DFT results

| crystal | space group | system | functional | remark | result | observed |
|---|---|---|---|---|---|---|
| YAl2Ge2 | P-3m1, trigonal | point defect Bi_Ge, substitution level 1/12 | PBE | - | N(E) within ~0.4 eV of EF 0.323 states/eV per atom | - |
| Ir3Pt | Pmmn | (010) surface, 7.7 Å film | PBEsol | - | work function 5.70 eV | - |
| Pt2STe | R3m | sheet, 3 layers | PBE+D3(BJ) | - | average nearest-neighbor distance ⟨dNN⟩ 2.467 Å; thickness between the outermost atoms 16.73 Å; mean interlayer distance 6.402 Å | - |
| Sr2In2GaPb | P3m1 | - | PBE | doubtful | N(E) within ~0.4 eV of EF 0.455 states/eV per atom | - |
| NbMoReS6 | - | point defect Vac_S^0 (next to 2 Mo and 1 Nb) in a sheet, 27-atom supercell | r2SCAN | - | ionization energy 5.85 eV | - |
| ordered WS1.25Se0.75 | Cm, monoclinic | 2D slab, 1-layer-thick film | LDA | doubtful | E_vac − E_CBM 3.69 eV | - |
| rhombohedral CdSnO3 | - | (11-20) face, 11.0 Å thick film | AM05 | - | E_vac − E_CBM 5.62 eV | - |
| TiTaSi4 | F222 | (110) surface, 6.2 Å film | PBEsol | - | N(E) within ~0.2 eV of EF 0.661 states/eV per atom | - |
| InAl2As3 | P3m1, trigonal | - | LDA | - | lattice constant a 4.073 Å; c 9.983 Å | - |
| TiNi2AuZn2 | P4mm | neutral B interstitial, 24-atom cell | WC | - | N(E) within ~0.4 eV of EF 0.626 states/eV per atom | - |
| anatase TiO2 | I41/amd | neutral O vacancy, 30-atom cell | PBEsol | doubtful: the moment doesn't fit the electron count, so bands are partly filled on this k-mesh | calculated maximum bandgap in the neighbourhood of the Fermi energy 2.454 eV; calculated occupied-unoccupied gap 0.000 eV | undoped TiO2 (anatase, I41/amd): band gap = 3.2 eV |
| InSn | P63/mmc, hexagonal | - | revPBE | - | calculated band gap Eg 0.00 eV | InSn (phase not stated): band gap = 0 eV (a metal, no gap) |
| altaite (PbTe) | - | (001) face, 9.7 Å thick film | SCAN | - | calculated band gap Eg 0.85 eV | bulk PbTe (Fm-3m): band gap = 0.31 eV (direct) |
| ordered PbS0.6Se0.4 | R-3m, rhombohedral | (11-20) face, 8.5 Å thick film | r2SCAN | - | average nearest-neighbor distance ⟨dNN⟩ 2.774 Å; film thickness (nucleus to nucleus) 6.545 Å; min. internuclear distance 2.732 Å | - |
| InAlS3 | R3c | Cd substituting for In, 1 in 6 | PBE | - | lattice constant a 6.363 Å; c 17.05 Å; ⟨dNN⟩ (dopant site, 6-fold coordination) 2.690 Å; volume change per atom 0.031 % | - |
| InGa3Se2S2 | P3m1 | - | r2SCAN+rVV10 | - | calculated maximum bandgap in the neighbourhood of the Fermi energy 1.234 eV; calculated occupied-unoccupied gap 1.234 eV | - |